MS2 gives TiZn (Pm-3m, No. 221) (using the MnZn cell parameters) a calculated band gap of 0.0 eV.

GGA-PBEsol gives Sn2CdTe3 (P-3m1, No. 164) (using the Sn2GeTe3 cell parameters) a calculated band gap of 0.0 eV.

HSE gives HfZrTi2O8 (Pm, No. 6) a calculated band gap of 4.9 eV.

PBE0 predicts that Cs2Cu2Br5I (Fmm2, No. 42) (using the Cs2Au2Br5I cell parameters) has a calculated band gap of 1.7 eV.

HSEsol gives a 2D slab of HfSeTe a calculated band gap of 0.4 eV.

HSE06@PBE gives HfSn3O8 (P-4m2, No. 115) (pressure: 16 GPa) a calculated band gap of 3.1 eV.

r²SCAN predicts that HfZr3N4 (C2/m, No. 12) (+2.4% [010] uniaxial strain) has a calculated band gap of 0.0 eV.

optB88-vdW predicts that CoRu3Si4 (Pm, No. 6) has a calculated band gap of 0.0 eV.

HSE03 predicts that double perovskite Cs2NaYBr6 has a calculated band gap of 5.3 eV.

GGA-PBE gives RuCo2NiSi8 (Cm, No. 8) (applied [010]–[001] shear of +1.5%) a calculated band gap of 0.0 eV.

HSE gives zinc-blende GaN (F-43m, No. 216) a calculated band gap of 3.0 eV. Experiment gives GaN (F-43m) a band gap of 3.23 eV (cubic, 300 K).

GW (G0W0@PBE) gives LiGaS2 (P-3m1) (-3% biaxial strain in the (0001) plane) a calculated band gap of 2.3 eV. As measured, unstrained LiGaS2 (Pna21) has a band gap of 4.15 eV.

r2SCAN0 predicts that MnCoCl2Br2 (C2/m) (remark: not the ground state) has a calculated band gap of 4.5 eV.

GGA-PBEsol gives LaLuAl2O6 (I-42m, No. 121) (+2.4% [001] uniaxial strain) a calculated band gap of 3.6 eV.

PBE+D3(BJ) gives MgCl2 (Fm-3m, No. 225) a calculated band gap of 3.4 eV. Measurements on MgCl2 (R-3m) find a band gap of 9.2 eV.

revPBE predicts that CoNi2Si6 (Cmcm, No. 63) has a calculated band gap of 0.0 eV.

HSEsol gives Mg4SSe2Te (Pm, No. 6) a calculated band gap of 2.8 eV.

rev-vdW-DF2 gives Zn3In2S6 (P3m1, No. 156) a calculated band gap of 0.0 eV. Experiment gives it a band gap of 2.8 eV (optical absorption).

HSE03 predicts that a 2D slab of MoO3 (uniaxially strained in-plane by +1%, normal to a shortest lattice vector) has a calculated band gap of 3.1 eV.

GGA-PBEsol gives BiSbSTe2 (Pm, No. 6) (+2.25% (001) biaxial strain, out-of-plane dimension fixed) a calculated band gap of 0.1 eV.

HSE06@PBE predicts that InGa5N6 (P31m) (-2% biaxial strain in the (10-10) plane) has a calculated band gap of 2.7 eV.

rev-vdW-DF2 predicts that 2H-WSe2 (P6_3/mmc, No. 194) ((0001) in-plane biaxial strain of +0.75%) has a calculated band gap of 0.9 eV. In the lab, unstrained WSe2 (P63/mmc) shows a band gap of 1.23 eV.

HSE06@PBE predicts that Al5InWO12 (P1) (+1% biaxial strain in the (001) plane) has a calculated band gap of 4.7 eV.

HSE06@PBE predicts that Dion–Jacobson layered perovskite CsLaNb2O7 has a calculated band gap of 3.5 eV.